DFT results

Q: What does LDA give for AlB2-type TaB2 (P6/mmm)?
A: The atomic volume is 8.8 Å³/atom.
As measured, TaB2 (P6/mmm) has a volume of 8.81 Å³/atom (diffraction).

Task: estimate the the study of a defect in HSE06 (on r2SCAN's structures) result for Zn on Ga's site in wurtzite GaN (P63mc).
Answer: HSE06 defect acceptor level above the VBM 0.58 eV and HSE06 depth of the defect's deepest level from the nearer band edge 0.58 eV

Task: estimate the r2SCAN+rVV10 result for orthorhombic CeRhSi2 (Cmcm).
Answer: atomic volume 18.2 Å³/atom

Task: estimate the HSE06 result for monoclinic AuLu8Na7S16 (C2).
Answer: net magnetic moment μ 0.00 μ_B/atom

Task: estimate the r2SCAN+rVV10 result for the rhombohedral ClCuO2Sr2 (10-14) surface (R-3m).
Answer: surface energy γ 0.67 J m⁻²

Task: estimate the r2SCAN result for cubic Si31Ti (I-43m).
Answer: formation enthalpy 0.07 eV per atom

Q: What does r2SCAN give for cubic Cu26Sb (Fm-3m)?
A: The density ρ is 9.19 g/cm³, the E_compound − E_competing phases is 24 meV/atom, the cohesive energy (E_coh) is 3.82 eV per atom and the DOS(EF) is 0.28 per eV per atom.

Task: estimate the r2SCAN+rVV10 result for the (021) surface of CaRhSn2 (Cmcm).
Answer: surface energy γ 1.00 J m⁻²